First-principles data

La5Si3 (I4/mcm) / vdW-DF3-opt2 / V/N 27.1 Å³/atom [experiment: volume = 28.05 Å³/atom (diffraction)]
cubic F2Pb (Fm-3m) / DFT-LDA / ion-clamped dielectric constant 3.46 [experiment: electronic permittivity = 2.9 (fluorite, approximate value)]
delafossite CuGaO2 / PBE0 / V/N 11.0 Å³/atom [experiment: volume = 11.32 Å³/atom (diffraction)]
cubic BiErPd (F-43m) / revPBE+D3 / C33 146 GPa / C44 45.6 GPa / C66 45.6 GPa
AlGdO3 perovskite / r²SCAN / effective isotropic shear modulus μ 123 GPa / isotropic Young's modulus 307 GPa / isotropic Poisson's ratio 0.249 / C11 306 GPa / C12 125 GPa / C13 122 GPa [experiment: shear modulus = 120 GPa (perovskite, isotropic aggregate value)]
rock-salt ZrC (Fm-3m), on the r2SCAN structure / RPA / B0 231 GPa [experiment: bulk modulus = 226 GPa (initial value from lattice parameter compression, shock-based marker pressure scale, high-pressure X-ray diffraction)]
beta-MnS (F-43m) / BLYP / V/N 21.7 Å³/atom [experiment: volume = 21.95 Å³/atom (diffraction)]
orthorhombic OsSb2 (Pnnm) / vdW-DF-cx / cell length a 5.968 Å / b-axis lattice constant 6.706 Å / c 3.213 Å [experiment: a = 5.938, b = 6.696, c = 3.204 Å (298 K, diffraction, on the paper's own axes)]